crystal; symmetry; case; method; remark; result; experimental value
YPtSb; F-43m; -; HSE; -; computed bandgap energy 0.79 eV; band gap 0.16 eV (high-temperature resistivity)
K3Cu3Se2S; Pmmn, #59; -; r2SCAN+rVV10; -; magnetic moment per atom 0.00 Bohr magnetons per atom; -
LiLa2Rh2; Immm, #71; -; r²SCAN; -; formation energy -0.59 eV/atom; -
CuCr2O7; C2/c, #15; -; r2SCAN+U; -; "maximum local moment m_max 0.64 μB; magnetization 0.08 T; magnetic energy difference ΔE = E_other − EFM (lowest-energy other order) 3 meV per magnetic atom"; -
H2O on NaF(001) at −2% strain; -; -; VASP (PBE-D3); -; E_binding 0.378 eV; -
Si(001) slab with an additional 2 Cl and 1 O (config. 24084d); -; -; r²SCAN; -; energy referenced to the starting point -0.79 eV; -
CdBr2; R-3m; -; r2SCAN+D4; -; "smallest separation ΔE_min to the next band for near-edge hole states 0.00 eV; hole effective mass in the lightest direction 2.45 m₀; largest principal effective mass of holes 3.69 m₀; separation ΔE between the top valence band and the next lower band at the hole band edge 0.12 eV"; -
SrZnOSe; P63mc; -; r2SCAN, with faces that a learned potential relaxed and DFT didn't; -; nanoparticle formation energy ΔEf at a size of 5 nm, using slab models relaxed only with a machine-learned interatomic potential -1.862 eV/atom; -
KAcRh4As4; C2/m, #12; -; r2SCAN+rVV10; -; formation energy -0.81 eV/atom; -
WS2: monolayer WS2 with 1 Au, 1 P and 1 W added, and 2 S removed, structure ec9161; -; -; r²SCAN; -; energy referenced to the starting point -0.83 eV; -
DyCo3B2; P6/mmm, #191; -; r²SCAN; 4f moments left out; magnetic moment per atom 0.05 Bohr magnetons per atom; saturation moment per atom 1.267 μB (5 K, SQUID magnetometry)
YIr2Si2; P4/nmm; -; GGA-PBEsol; -; "mass density 10.75 g/cm3; density of states at the Fermi energy 0.46 per eV per atom"; -
RbAcMo2O8; I4/m, #87; -; r²SCAN; -; magnetic moment per atom 0.00 Bohr magnetons per atom; -
Er2Cu4P5; I4/mmm; (116) surface; RPBE; -; "RPBE activation energy for NH3* dissociation 1.19 eV; activation barrier Ea for dissociating gaseous NH3 on the surface, calculated with the RPBE functional 0.34 eV; RPBE dissociative adsorption energy of NH3 (adjacent fragments) -0.28 eV; RPBE energy of the NH3 dissociation transition state relative to the gas-phase molecule and clean surface 0.34 eV; RPBE molecular adsorption energy of NH3 -0.86 eV"; -
cation-first GaIn3As4/In2PAs interface with In2PAs under +0.5% strain; -; -; GGA-PBEsol; -; absolute barrier strain 0.538 %; -
Th2Rh2In; P4/mbm, #127; -; r²SCAN; -; decomposition energy ΔEd (compound minus competing phases) -14 meV/atom; -
Co2NiAl3; P-3m1, #164; -; r²SCAN; -; volume 11.6 Å^3/atom; -
BaSiH2; Pnma, #62; (120) surface; r2SCAN+rVV10; -; surface energy per unit area 0.66 J m-2; -
Li2OsO5; I4mm, #107; -; r2SCAN+rVV10; -; decomposition energy ΔEd (compound minus competing phases) 48 meV/atom; -
fluorite-type SrCl2; Fm-3m; -; HSE; -; computed bandgap energy 6.67 eV; band gap 7.5 eV
In4P3As on Ga3InAs3Sb at +0.5% strain, cation first; -; -; VASP (PBE); positive if it keeps its carrier in the second material; "valence band offset 0.483 eV; conduction band discontinuity 0.301 eV"; -
TmScS3; R-3, #148; -; HSE; 4f levels left out; computed direct gap Eg^dir 3.16 eV; -
crystal of WSe2 grown at anion share 0.76 and a temperature of 1100 °C, with niobium doping of 10^19.8 per cm³; -; -; VASP (PBEsol with hybrid band edges); in holes, at the solubility limit; base-10 logarithm of the doping limit per cm³ 20.83; -
α-Hg3S2Cl2; I213, #199; -; HSE; -; computed bandgap energy 3.15 eV; band gap 2.56 eV (indirect)